According to r2SCAN, MnCoNiSn in P4/nmm has a volume of 13.5 Å3/atom.

According to r2SCAN, ordered Sn₀.₁₂₅Ge₀.₈₇₅ in P4̄3m has a volume of 24.3 Å3/atom.

According to r2SCAN, InNbO3 in R-3 has a volume of 17.7 Å3/atom.

According to r2SCAN, BaZnAsF in P4/nmm has a volume of 21.4 Å3/atom.

According to r2SCAN, β-MoGe₂ in I4/mmm has a volume of 15.0 Å3/atom. In experiments on MoGe2 (Pnma), the volume is 15.65 Å³/atom (diffraction).

According to r2SCAN, Ti₆Ga₂O in P3̄m1 has a volume of 14.7 Å3/atom.

According to r2SCAN, Co₆AlGe in P4/mmm has a volume of 11.3 Å3/atom.

At the r2SCAN level, Zr2TaC2 in C2/c shows a volume of 14.8 Å3/atom.

According to r2SCAN, Sc₄ZrO in C2/m has a volume of 19.8 Å3/atom.

According to r2SCAN, Ir₂HfSi in Cmcm has a volume of 15.3 Å3/atom.

At the r2SCAN level, C49 ZrSi₂ shows a volume of 16.8 Å3/atom. Experimentally, ZrSi2 (Cmcm) has a volume of 16.79 Å³/atom (diffraction).

According to r2SCAN, AlTaO4 in C2/m has a volume of 11.8 Å3/atom. When it is measured, the volume is 11.73 Å³/atom (diffraction).